DFT results

Within PET-OMAD-S (machine-learned potential), La4Y3AlO12 in P-1 (+2.4% biaxial strain in the (100) plane) is found to have an E(ε) − E(0) of 8.708 meV/atom and a mean biaxial stress (tension positive) of 3.827 GPa. Co5CuAl4 in P4/mmm (at 2.5 GPa) was studied in DFT-PBEsol, where its net spin moment equals 0.07 μ_B/atom. Cu2GaGe3Sr2 in Amm2 was studied in DFT-HSE06 (remark: doubtful: it includes the strain energy of another functional's geometry), where its formation energy equals -0.40 eV/atom. Within DFT-PBEsol, Ni2SnZr in Fm-3m is found to have a V/N of 15.1 Å^3/atom. In experiments on it, the volume is 15.45 Å³/atom (diffraction).